PBEsol run on Mg2Si (Fm-3m, cubic), -0.75% uniaxial strain along [110] finished: V/N = 20.9 Å³/atom [experiment: unstrained Mg2Si (Fm-3m): volume = 21.22 Å³/atom (diffraction)]
PBEsol run on GaAs, +1.2% biaxial strain in the (001) plane finished: V/N = 23.0 Å³/atom [experiment: unstrained GaAs (F-43m): volume = 22.59 Å³/atom (diffraction)]
PBEsol run on antifluorite Li2Te finished: V/N = 22.3 Å³/atom [experiment: volume = 22.93 Å³/atom (diffraction)]
PBEsol run on rock-salt ScAs finished: V/N = 19.8 Å³/atom [experiment: volume = 20.39 Å³/atom (diffraction)]